When rhombohedral Ni3 Pd1 (R-3m) is calculated with EAM (force field) (remark: without LO-TO splitting), the highest-frequency Γ mode without LO–TO splitting is 294 1/cm.

We ran DFT (PBE) on cubic Mn3 Ni20 P6 (Fm-3m) and found that its lattice parameter along the a axis is 11.03 Å. When it is measured, a = 11.082 Å (295 K, Guinier-Hägg powder XRD).

We ran DFT (PBEsol) on orthorhombic nickel monosilicide (Pnma) (biaxially strained by -1.6% in the (001) plane) and found that its calculated bandgap energy is 0.00 eV. In the lab, unstrained NiSi (Pnma) shows a band gap of 0 eV (a metal, no gap).

When alpha-gallium(III) fluoride (in the AlF3 lattice) is calculated with DFT (PBEsol) (remark: without LO-TO splitting), the highest-frequency Γ mode without LO–TO splitting is 656 1/cm.

When tetragonal Al2 La1 O6 Y1 (I-42m) is calculated with DFT (r2SCAN) (remark: doubtful: it includes the strain energy of another functional's geometry), the ΔEf is -3.60 eV/atom.

When cubic Cl6 Cs1 Rb1 Tl1 Y1 (F-43m) is calculated with rev-vdW-DF2, the electron effective mass m* is 0.70 mₑ.

We ran PET-MAD-S 1.6 (machine-learned potential) on wurtzite indium monoarsenide (P63mc) and found that its elastic constant C44 is 22.55 GPa, its Poisson's ratio νH in the Hill approximation is 0.294, its theoretical Vickers hardness (Hv, empirical model) is 4.052 GPa, its isotropic aggregate VP is 4.076 km s⁻¹, its polycrystalline transverse sound velocity is 2.200 km s⁻¹ and its Debye characteristic temperature from elastic data is 239.6 K. In experiments on InAs (F-43m), the Poisson's ratio is 0.282 (isotropic average of measured elastic constants), the Knoop hardness is 3.8 GPa, the longitudinal speed of sound is 4.28 km/s and the transverse speed of sound is 2.35 km/s. In experiments on InAs (cubic, F-43m), the Debye temperature is 251 K.

When BaSnPCl (R3m) is calculated with DFT (PBEsol), the calculated bandgap energy is 1.08 eV.